compound  symmetry  theory  bulk modulus [GPa]  expt.
FeOCl  Pmmn  vdW-DF3-opt2  42  bulk modulus 45 GPa (FeOCl type, 6 K, XRD equation of state)
NaCl-type tin telluride  -  rev-vdW-DF2  42  bulk modulus 44.7 GPa (cubic, single crystal, 150 K, from single-crystal elastic constants)
barium zinc fluoride (BaZnF4)  Cmc2_1, No. 36  BLYP  54  -
dolomite CaMg(CO3)2  R-3  revPBE, Reuss's bound, as under hydrostatic pressure  75  bulk modulus 94.9 GPa (dolomite, single crystal, 298 K, adiabatic)
layered lithium cobalt oxide  R-3m, No. 166  r²SCAN+rVV10, Reuss's bound, as under hydrostatic pressure  162  bulk modulus 149 GPa (powder, high-pressure X-ray diffraction)
filled skutterudite CeRu4Sb12  -  optB86b-vdW  100  bulk modulus 96.6 GPa (filled skutterudite, single crystal, 4.2 K, ultrasonic phase comparison)
Mg3Al2Si3O12  Ia-3d  PBE+D3  166  bulk modulus 173 GPa (pyrope)
pyrite-type PtSb2  Pa-3  vdW-DF2  71  -
CsCl-type TmCd  Pm-3m  PBEsol  69  -
rock-salt europium monoxide  -  r²SCAN+D4  107  bulk modulus 97 GPa (halite, isothermal)
sylvite (potassium chloride)  -  PBEsol, Reuss's bound at 300 K, on the crystal relaxed again in that  16  bulk modulus 18 GPa (NaCl type)
bismuth copper oxyselenide (BiCuOSe)  P4/nmm, No. 129  optB86b-vdW  83  bulk modulus 83 GPa (powder, synchrotron XRD in diamond anvil cell)